DFT results

Sr5S4Se (C2/m); r2SCAN+D3(BJ)-ATM; hole effective mass mh* harmonically averaged over directions: 0.550 m_0
Ti3Sn2N5 (C2/m), (100) surface, 10.0 Å film; r2SCAN; workfunction: 3.78 eV
orthorhombic In5Al2N2P5 (Imm2); r2SCAN; lattice parameter a: 3.866 Å; b: 3.942 Å; lattice parameter c: 38.17 Å
cubic intermetallic NbRhCo4 (F-43m); PBEsol+DMFT; maximum PM-phase persistent d-shell moment: 0.636 μB; instantaneous d-shell moment (maximum over sites): 1.749 μB
tetragonal intermetallic Mg3HfPd4 (P4/mmm), (110) surface, 4.6 Å film; r2SCAN; surface energy σ: 1.28 J/m2
monoclinic Y2CoSi2 (yttrium cobalt silicide) (C2/m); r2SCAN; closest atom–atom distance: 2.332 Å
tetragonal intermetallic Ca2Rh3PtSn4 (P-4m2); r2SCAN; DOS within ~0.4 eV of EF: 0.539 states/eV per atom
L10 CoPt (P4/mmm), As substituting for Co, 1 in 16; PBEsol+DMFT; maximum PM-phase persistent d-shell moment: 1.507 μB; instantaneous d-shell moment (maximum over sites): 1.879 μB
rhombohedral Nb2O3 (niobium oxide) (R-3); r2SCAN; enthalpy of formation: -2.64 eV atom⁻¹
cubic K3WS4 (potassium tungsten sulfide) (I-43m); TASK; DOS within ~0.2 eV of EF: 0.931 states/eV per atom
WAlO4 (C2/m); DD-RSH-CAM; computed widest gap in the density of states around EF: 3.042 eV; computed energy gap between occupied and unoccupied states: 3.042 eV
MnCuGa (P-6m2), (11-20) surface, 10.2 Å film; BEEF-vdW; magnetic moment: 1.07 μ_B/atom
tetragonal intermetallic Nb3Ru4Al (P4/mmm), (110) surface, 8.7 Å film; PBEsol (remark: doubtful); DOS within ~0.2 eV of EF: 0.630 states/eV per atom
monoclinic La2YScO6 (lanthanum yttrium scandium oxide) (P2_1/c), (010) surface, 8.9 Å film; r2SCAN; computed band gap: 3.77 eV
cubic Mg2C (magnesium carbide) (Fm-3m), (111) surface, 9.4 Å film; HSE12s; computed band gap: 1.18 eV
Nb2AsP (C2); r2SCAN+D3(BJ); enthalpy of formation: -0.98 eV atom⁻¹
rhombohedral Sr2AsI (R-3m), (11-20) surface, 13.7 Å film; HISS; computed Eg^dir: 1.864 eV
tetragonal intermetallic WCr4 (I4/m), neutral H interstitial, 25-atom cell, W-rich; r2SCAN; E_form: 0.42 eV
trigonal KNaTeBr6 (P312), (11-20) surface, 7.3 Å film; HSE06; computed band gap: 2.98 eV
tetragonal intermetallic OsAl2 (I4/mmm), (101) surface, 8.9 Å film; PBEsol; workfunction: 4.41 eV
hexagonal TaN (tantalum nitride) (P-62m), Pd substitutional on Ta (3-fold site), 1 in 18; r2SCAN; lattice parameter a: 5.210 Å; lattice parameter c: 2.905 Å; mean distance between the dopant and its 3 nearest neighbours: 2.165 Å; atomic volume change ΔΩ/Ω0: 0.219 %
orthorhombic intermetallic CaMg5Ga2 (Immm); MS-B86bl; DOS within ~0.4 eV of EF: 0.375 states/eV per atom
monoclinic Ag2SiSe3 (P2_1/c), (010) surface, 6.9 Å film; HISS+SOC; computed band gap: 2.64 eV
monoclinic Y4SiGeTe2 (P2/m), Bi substitutional on Te (site 1 of 2), 1 in 8; PBEsol; energy of substitution: 1.61 eV
trigonal YGaGe (yttrium gallium germanide) (P3m1), (11-20) surface, 4.1 Å film; r2SCAN; mean nearest-neighbor separation: 2.705 Å; distance between the top and bottom atomic planes of the slab: 2.631 Å; closest atom–atom distance: 2.521 Å
rock-salt NbC (Fm-3m), Se substitutional on C, 1 in 16; PBEsol; DOS within ~0.4 eV of EF: 0.331 states/eV per atom
tetragonal KInTe2 (potassium indium telluride) (I4/mcm), (100) surface, 17.1 Å film; PET-OMAD-S (machine-learned potential); surface energy σ: 0.17 J/m2
orthorhombic CrSbS3 (Pnma); HSE12; maximum local spin moment: 3.003 μB [measured: ordered moment = 2.37 μB (for Cr, neutron powder diffraction)]
trigonal intermetallic Ni2Au3CuSn6 (P-31m), (11-20) surface, 7.2 Å film; PBEsol; surface energy σ: 0.96 J/m2
tetragonal Ga4GeSb2Te (I-42m), (100) surface, 12.1 Å film; HSE06; surface energy σ: 0.78 J/m2
orthorhombic Hf2MoPtSi2 (hafnium molybdenum platinum silicide) (Pmn2_1); BEEF-vdW; DOS within ~0.4 eV of EF: 0.567 states/eV per atom
Ba2CdB2O6, film with its surfaces parallel to the (100) planes, about 8 Å thick, with Pb for the outermost Ba; PBEsol; ionisation energy: 5.52 eV